Simulation summary

SOGGA predicts that a neutral Y-on-Sc antisite in YScAl2N4 in C2/m (32-atom cell, from the pure elements) (remark: doubtful: it includes the strain energy of another functional's geometry) has a formation enthalpy of 0.92 eV.

MS1 gives Sn_Fe in Heusler GaCo₂Fe (1 of 8 replaced) a density of states within about 0.4 eV of the Fermi energy of 0.450 states/eV per atom, a spin polarization around the Fermi energy of 1.65 %, a net spin magnetic moment per cell of 36.06 μ_B and a highest spin moment of any atom of 2.842 μ_B.

DFT-r2SCAN predicts that SrP3 in C2/m has a length of lattice vector a of 9.192 Å, a lattice constant b of 7.337 Å, a cell parameter along the c axis of 5.750 Å, a ρ_calc of 3.368 g/cm³, an average nearest-neighbor distance of 2.399 Å and a lattice parameter β (conventional cell) of 113.3 degrees. In the lab, it shows a = 9.199 Å (quoted crystal data, on the paper's own axes).

r2SCAN+SOC predicts that neutral V_N in tetragonal CuIrCa₂N in P4/mmm (supercell of 30 atoms) has a density of states within about 0.4 eV of the Fermi energy of 0.371 states/eV per atom.

DD-RSH-CAM gives orthorhombic AgZnCsS₂ in Cmme an optical absorption threshold at 10 per micron of 4.619 eV, a reflectance at 589 nm of 13.35 %, a real part of the complex refractive index at 589 nm of 2.152, a k (589 nm) of 0.000, a real part of the complex refractive index at 193 nm of 2.669 and a k (193 nm) of 1.242.

HSE06+D3(BJ) gives a neutral V vacancy (next to 3 S and 3 Se) in WVS3Se in P3m1 (36-atom cell, from the pure elements) (remark: doubtful: it includes the strain energy of another functional's geometry) a formation enthalpy of 5.26 eV.

DFT-PBEsol predicts that Cs2GeBrCl4I in I4mm has a vt (polycrystal) of 1.262 km s⁻¹ and a Debye temperature from elastic constants of 131.8 K.

DFT-HSE06 gives the (100) orthorhombic ordered In₀.₂Al₀.₈P₀.₈As₀.₂ surface in Imm2 (7.9 Å thin film) an E_vac − E_CBM of 4.05 eV.

DFT (LDA) predicts that F_Cl in tetragonal NbCs₂ClI₅ in I4mm (1 of 4 replaced) has a density of states within about 0.4 eV of the Fermi energy of 0.762 states/eV per atom.

DFT-HSE06 gives Na substituting for Al in chalcopyrite AgAlSe2 in I-42d (1 in 8) a calculated largest eigenvalue gap in the neighborhood of the Fermi level of 2.190 eV and a calculated ε(lowest unoccupied) − ε(highest occupied) of 0.000 eV. When undoped AgAlSe2 (I-42d) is measured, the band gap is 2.55 eV.

DFT-HSE06 gives orthorhombic AgCNS in Pnnm a calculated largest eigenvalue gap in the neighborhood of the Fermi level of 3.446 eV and a calculated ε(lowest unoccupied) − ε(highest occupied) of 3.446 eV. Experiment gives AgCNS (C2/c) a band gap of 3.4 eV (powder, nanostructure, diffuse reflectance).

DFT-HSE06 gives the (100) surface of Sr2MgSb2 in Cmc21 (7.1 Å film) a calculated Eg of 0.76 eV.

DFT-r2SCAN gives triclinic AgCu₃Si₂Se₆ in P1 an atomic volume of 21.7 Å³ per atom.

SevenNet-l3i5 (machine-learned potential) predicts that a neutral Cr-on-As antisite (next to 3 Cr and 6 Ti) in TiCrAs in P-62m (27-atom cell, from the pure elements) has a formation enthalpy of 2.16 eV.

DFT-r2SCAN gives a (110) film of Ti4IrCu (about 8 Å thick, with Li for the outermost Cu) a net spin moment of 0.34 Bohr magnetons per atom.

DFT-r2SCAN predicts that Ta6Co7 in R-3m has a length of lattice vector a of 4.825 Å, a cell parameter along the c axis of 25.94 Å, a ρ_calc of 14.27 g/cm³, an average nearest-neighbor distance of 2.500 Å and a closest atom–atom distance of 2.383 Å.

DFT-HSE06 predicts that sigma-Ni2P2O7 in P21/c (remark: not the ground state) has a ΔHf of -2.08 eV per atom.

SCAN+rVV10 gives a (110) film of AgZrMg (~12 Å thick, indexed on the ordered crystal's axes, outermost Ag replaced by Au) a density of states within about 0.2 eV of the Fermi energy of 0.601 states/eV per atom.

optB88-vdW predicts that neutral V_Se (site 3 of 7) in monoclinic ordered HfTaSe₃.₅Te₀.₅ in Pm (supercell of 24 atoms) has a density of states within about 0.4 eV of the Fermi energy of 0.316 states/eV per atom.

optB88-vdW predicts that neutral Nᵢ in triclinic Sn₃PtSr₃ in P1̄ (28-atom simulation cell, with respect to the elemental phases) (remark: doubtful: it includes the strain energy of another functional's geometry) has a formation enthalpy of -0.28 eV.

DFT-HSE06 gives the (112̄0) trigonal Sn₂SrTe₃ surface in P3̄m1 (4.5 Å thin film) an E_vac − E_CBM of 2.75 eV.

DFT-r2SCAN gives the (001) orthorhombic FeB₄ surface (7.5 Å thin film) a density of states within about 0.2 eV of the Fermi energy of 0.204 states/eV per atom, a spin polarization around the Fermi energy of -1.25 % and a highest spin moment of any atom of 1.186 μ_B.

DFT-r2SCAN gives the (110) tetragonal Fe₃Ta₂La surface in P4/mmm (8.6 Å thin film) a density of states within about 0.2 eV of the Fermi energy of 0.917 states/eV per atom, a spin polarization around the Fermi energy of -17.02 % and a highest spin moment of any atom of 2.500 μ_B.

DFT-r2SCAN predicts that a neutral S-on-Pb antisite (site 4 of 4) in Pb7SnS8 in P4/mmm (32-atom cell, from the pure elements) (remark: doubtful: the cell's symmetry or starting geometry may have kept it from a lower structure) has a formation enthalpy of 4.19 eV.

DFT-PBEsol gives C substituting for N (next to 3 Hf and 3 Mo) in HfZrMoN3 in P63mc (1 in 24) a substitution energy of 0.78 eV.

HSEsol gives the (110) tetragonal BiSc₃Te₂ surface in I4/mmm (5.8 Å thin film) a density of states within about 0.2 eV of the Fermi energy of 0.594 states/eV per atom.

DFT-r2SCAN predicts that orthorhombic Ag₃PS₄ in Pmn2₁ has an atomic volume of 21.3 Å³ per atom. Experimentally, it has a volume of 21.32 Å³/atom (diffraction).

DFT-r2SCAN predicts that As_Te in rhombohedral Ti₂Te₃ in R3̄ (1 of 18 replaced) has a substitution energy of 0.15 eV.

SevenNet-l3i5 (machine-learned potential) gives NiSn6Bi in C2/m a ΔHf of -0.01 eV per atom.

DFT-r2SCAN predicts that the (010) monoclinic ordered Mg₀.₅Cd₀.₂₅Zn₀.₂₅S surface in Cm (8.0 Å thin film) has a calculated minimum direct energy gap of 3.223 eV.

DFT-PBEsol predicts that Pb substituting for Si in FeSi2 in P4/mmm (1 in 16) has a substitution energy of 3.08 eV.

DFT-r2SCAN predicts that CuAu I has a length of lattice vector a of 2.870 Å and a cell parameter along the c axis of 3.527 Å. In experiments on it, a = 2.8, c = 3.67 Å (X-ray diffraction).